{"formula": "La2ZnGa", "sg": "Pmm2", "xc": "HSE06 hybrid DFT", "volume [A^3/atom]": 26.9}
{"formula": "GeSi2", "sg": "P-3m1", "case": "at p = 0.5 GPa", "xc": "r2SCAN meta-GGA", "volume [A^3/atom]": 20.8}
{"formula": "RbNa2CuS2", "sg": "I4/mmm", "xc": "optB86b-vdW", "volume [A^3/atom]": 26.9}
{"formula": "ordered Hf0.5Zr2.5Rh2Cu", "sg": "I4mm", "xc": "r2SCAN+rVV10", "volume [A^3/atom]": 17.3}
{"formula": "WSeTe", "sg": "Cm", "xc": "r2SCAN+rVV10", "volume [A^3/atom]": 23.2}
{"formula": "LaLu2Ga2", "sg": "Fmmm", "xc": "r2SCAN meta-GGA", "volume [A^3/atom]": 26.1}
{"formula": "ScAuO2", "sg": "P63/mmc", "case": "-1% biaxial strain in the (0001) plane", "xc": "DFT (PBEsol)", "volume [A^3/atom]": 13.4}
{"formula": "CaLaRh2", "sg": "Fm-3m", "xc": "SevenNet-0 (machine-learned potential)", "volume [A^3/atom]": 21.8}
{"formula": "TaWSi2C4", "sg": "P3m1", "xc": "r2SCAN+SOC", "volume [A^3/atom]": 11.8}
{"formula": "Ga2AlNAs2", "sg": "I-4m2", "case": "at p = 10 GPa", "xc": "DFT (PBEsol)", "volume [A^3/atom]": 16.8}
{"formula": "Hf2PtSe4Te2", "sg": "Cm", "xc": "rVV10", "volume [A^3/atom]": 26.4}
{"formula": "B2 RhGa", "sg": "Pm-3m", "xc": "DFT (PBEsol)", "volume [A^3/atom]": 13.5, "observed": "volume = 13.55 Å³/atom (diffraction)"}
{"formula": "Sc2CuAl", "sg": "Amm2", "xc": "DFT (PBEsol)", "volume [A^3/atom]": 18.5}
{"formula": "NaTl3Br4", "sg": "Cmmm", "case": "under uniaxial strain of +1% in the [010] direction", "xc": "r2SCAN meta-GGA", "volume [A^3/atom]": 35.0}
{"formula": "WNi2Al", "sg": "P4/mmm", "xc": "r2SCAN+rVV10", "volume [A^3/atom]": 12.3}
{"formula": "ordered Ge0.25Si0.75", "sg": "P2/m", "case": "-1.5% (010) biaxial strain", "xc": "GFN1-xTB (tight binding)", "volume [A^3/atom]": 22.1}
{"formula": "BaLa2O2", "sg": "I4/mmm", "xc": "HSE06 hybrid DFT", "volume [A^3/atom]": 34.7}
{"formula": "BeZn2Te3", "sg": "P3m1", "xc": "rev-vdW-DF2", "volume [A^3/atom]": 26.8}
{"formula": "SnTiPtSe6", "sg": "R3", "xc": "r2SCAN+D3(BJ)", "volume [A^3/atom]": 23.8}
{"formula": "SrCaCdTeO6", "sg": "Cm", "xc": "AM05", "volume [A^3/atom]": 13.5}
{"formula": "HfNiBi", "sg": "F-43m", "case": "-1.5% (110) biaxial strain", "xc": "r2SCAN meta-GGA", "volume [A^3/atom]": 19.7}
{"formula": "Sc4AsSb3", "sg": "Cmmm", "xc": "r2SCAN meta-GGA", "volume [A^3/atom]": 24.2}
{"formula": "NaInSe2", "sg": "P-3m1", "case": "-2% (0001) biaxial strain", "xc": "r2SCAN+rVV10", "volume [A^3/atom]": 23.1, "observed": "unstrained NaInSe2 (R-3m): volume = 23.79 Å³/atom (diffraction)"}
{"formula": "ordered Cu2Al0.5Ga0.5S3", "sg": "Cm", "xc": "DFT (PBEsol)", "volume [A^3/atom]": 17.8}